First-principles data

compound, symmetry, system, functional, result, experiment
massicot (PbO), -, "(100) surface, against: water", band alignment in G0W0 (on r2SCAN's bands), G0W0 ionization potential 5.83 eV; electron affinity from one-shot GW 2.72 eV; G₀W₀ band-edge margin for HER at pH 7 1.31 eV; OER overpotential χ(O₂) supplied by the G₀W₀ valence band edge at pH 7 0.58 eV; limiting overpotential available for splitting neutral water at the most stable facet from one-shot GW 0.58 eV, -
LiTaS2, R3m, -, HSE06+D3, mean atomic volume 14.6 A^3/atom, -
WRe₃ON₇H₄, "Pm, #6", NSP calculation, r2SCAN+rVV10, E_f -0.51 eV atom⁻¹, -
TcBr₃, "Pmmn, #59", NSP calculation, r2SCAN+rVV10, mean atomic volume 26.4 A^3/atom, "TcBr3 (Pmmn): volume 26.39 Å³/atom (149 K, diffraction)"
(100)-oriented ordered Ga₀.₂₅Al₀.₇₅P surface, "P2₁/c, #14", against: water, "HSE06, as a correction to r2SCAN+rVV10", E_vac − E_VBM (HSE06) 5.97 eV; EA (HSE06) 3.38 eV, -
anatase-type SnO2, I41/amd, -, HSE06, E_f -1.62 eV atom⁻¹, "SnO2 (cassiterite, P42/mnm): formation enthalpy -581 kJ/mol (298 K)"
Cs₂LuYSi₂S₈, "C2, #5", -, r2SCAN, mean atomic volume 28.6 A^3/atom, -
Li6AlTa24Se49, Cm, -, r2SCAN+rVV10, E_f -0.97 eV atom⁻¹, -
Cr₂Ge₃O₁₂, "P2₁/c, #14", -, r2SCAN+rVV10, bulk modulus B 110 GPa, -
CoTi7O16, P21/m, -, r2SCAN, G-modulus 64 GPa; Young's modulus E 174 GPa, -
(10-11)-oriented Mo₆C₅ surface, "P6₃/mmc, #194", -, r2SCAN, surface energy σ 3.23 J/m2, -
Sr₄Ta₂O₉, "P2₁/c, #14", -, r2SCAN, mean atomic volume 14.3 A^3/atom, -
LiSbO3, R-3, -, r2SCAN, density 5.18 g/cm3; atomization energy per atom 4.35 eV atom⁻¹, -
(10-11)-oriented MoTeO₆ surface, "R-3, #148", -, r2SCAN, surface energy σ 1.08 J/m2, -
Ge(SeO₃)(TeO₃), "P2₁3, #198", (100) surface, r2SCAN+rVV10, ionization energy 6.95 eV, -
K₂Bi₂Ti₃O₁₀, "Aea2, #41", -, r2SCAN+rVV10, E_f -2.61 eV atom⁻¹, -